When K2Ag2TiS4 (space group C222, no. 21) is calculated with HSE12s+SOC, the calculated minimum direct band gap is 3.090 eV and the hole conductivity effective mass (directional harmonic mean) is 0.764 m_0.
When Mn2CoGe (space group F-43m) (+4.5% shear strain between [110] and [001]) is calculated with r²SCAN (remark: doubtful: the run may have ended in a false, metastable or unconverged electronic or spin state), the avg. NN distance r_NN is 2.504 Å, the shortest bond length from Co to its first coordination sphere is 2.486 Å and the first-shell Co bond distance (max.) is 2.682 Å.
We ran optB88-vdW on TiSeTe (space group P-3m1) and found that its electronic density of states near the Fermi level (within about 0.2 eV) is 0.492 states/eV per atom.
When CsZnSbCl6 (space group P312, no. 149) is calculated with PET-OMat-S (machine-learned potential), the elastic tensor component C44 is 5.04 GPa, the Poisson's ratio (Voigt–Reuss–Hill average) is 0.340, the polycrystalline longitudinal elastic wave velocity v_l is 2.742 km s⁻¹, the transverse elastic wave velocity in the polycrystal is 1.349 km s⁻¹ and the Debye temperature derived from elastic moduli is 138.2 K.
We ran r²SCAN on chalcopyrite silver aluminum selenide (space group I-42d, no. 122) (at 1.5 GPa) and found that its lattice parameter along the a axis is 5.963 Å, its unit cell dimension c is 10.81 Å, its mass per unit volume is 5.058 g cm⁻³, its avg. NN distance r_NN is 2.446 Å, its shortest bond length from Se to its first coordination sphere is 2.382 Å and its first-shell Se bond distance (max.) is 2.639 Å. Measurements on AgAlSe2 (I-42d) at ambient pressure find a = 5.95, c = 10.71 Å (experiment). Measurements on AgAlSe2 (chalcopyrite, I-42d) at ambient pressure find a density of 5.07 g/cm³ (X-ray).
We ran r²SCAN on MnAl5 (space group P-62m) (+1.5% biaxial strain in the (0001) plane) and found that its relative change in the (0001) interplanar spacing is -0.756 %.
We ran PBEsol on NbWC (space group P3m1, no. 156) and found that its ρ_0λ averaged over transport directions is 10.69 10⁻¹⁶ Ω m², its (ρλ)_ab is 11.38 10⁻¹⁶ Ω m², its bulk resistivity × MFP, c direction is 9.533 10⁻¹⁶ Ω m², its Poisson's ratio (Voigt–Reuss–Hill average) is 0.258, its polycrystalline longitudinal elastic wave velocity v_l is 6.370 km s⁻¹ and its transverse elastic wave velocity in the polycrystal is 3.637 km s⁻¹.
We ran r²SCAN on HfZr3Zn2 (space group P4mm) (on the lattice of HfZr3Au2) and found that its bulk resistivity × MFP, c direction is 22.42 10⁻¹⁶ Ω m².
When Cs3Bi3Se5S (space group Cm) is calculated with PET-OMAD-S (machine-learned potential), the mean atomic volume is 32.5 Å3/atom.
We ran r2SCAN+SOC on TiGaSb (space group P4/nmm, no. 129) and found that its electronic density of states near the Fermi level (within about 0.4 eV) is 0.742 states/eV per atom.
When Zn4Si3GeN8 (space group P1, no. 1) is calculated with PBEsol, the bulk modulus B_0 is 201 GPa.
When SrCa2SSe2 (space group Immm, no. 71) (-3.6% biaxial strain in the (001) plane) is calculated with r²SCAN, the mean atomic volume is 25.3 Å3/atom.
When VCo (space group Pm-3m, no. 221) is calculated with HSE06, the mean atomic volume is 12.3 Å3/atom.
When MgCd3SeTe3 (space group R3m) is calculated with r²SCAN, the formation energy from the elements is -0.75 eV/atom.
We ran r²SCAN on ScZrAg4Ga2 (space group P-6m2, no. 187) (on the lattice of ScZrPd4Ga2) and found that its calculated energy gap is 0.00 eV.
We ran LDA+U on Nd3SiN (space group Pm-3m, no. 221) and found that its electronic density of states near the Fermi level (within about 0.2 eV) is 0.570 states/eV per atom, its near-E_F spin polarization is 25.73 % and its maximum spin magnetic moment on a single atom is 2.926 μB.
When Ge2SSe (space group I41/amd, no. 141) is calculated with PET-MAD-S 1.6 (machine-learned potential) (remark: without LO-TO splitting), the highest Γ-point phonon frequency is 179 cm-1.
When K6O2S (space group P-31m) is calculated with PBEsol, the shear modulus (VRH average) is 7.63 GPa, the E_Hill is 20.03 GPa, the elastic tensor component C11 is 29.35 GPa, the elastic tensor component C12 is 14.63 GPa and the elastic tensor component C13 is 13.39 GPa.
We ran PBEsol on Ti2TaNb3 (space group P3m1, no. 156) (on the lattice of Ti2TaW3) and found that its bulk resistivity × MFP, c direction is 5.546 10⁻¹⁶ Ω m².
When Mn2Co3Ga (space group Cmmm, no. 65) is calculated with r²SCAN, the electronic density of states near the Fermi level (within about 0.2 eV) is 0.603 states/eV per atom, the near-E_F spin polarization is 22.01 % and the maximum spin magnetic moment on a single atom is 3.093 μB.
We ran r²SCAN on Ga6Si5 (space group R-3c) (on the lattice of Al6Si5) and found that its avg. NN distance r_NN is 2.459 Å and its mean distance between the gallium site and the 5 closest atoms is 2.573 Å.
We ran LDA on TiCo2Ga (space group Fm-3m) (+4.5% biaxial strain in the (001) plane, other dimensions held) and found that its electronic density of states near the Fermi level (within about 0.2 eV) is 0.780 states/eV per atom, its average v_F is 2.273 10⁵ m/s, its near-E_F spin polarization is 16.57 %, its maximum spin magnetic moment on a single atom is 0.407 μB, its strain energy per atom is 60.58 meV per atom and its average in-plane stress (σ_xx + σ_yy)/2 (tensile > 0) is 17.15 GPa.
When SrNbNO2 (space group I4cm, no. 108) (+0.5% uniaxial strain along [110]) is calculated with SevenNet-l3i5+D3(BJ) (machine-learned potential), the strain energy per atom is 0.222 meV per atom and the uniaxial stress (tension positive) is 1.066 GPa.
We ran PBEsol on Al5P3As2 (space group Imm2, no. 44) and found that its polycrystalline longitudinal elastic wave velocity v_l is 6.867 km s⁻¹, its transverse elastic wave velocity in the polycrystal is 3.837 km s⁻¹ and its Debye temperature derived from elastic moduli is 458.2 K.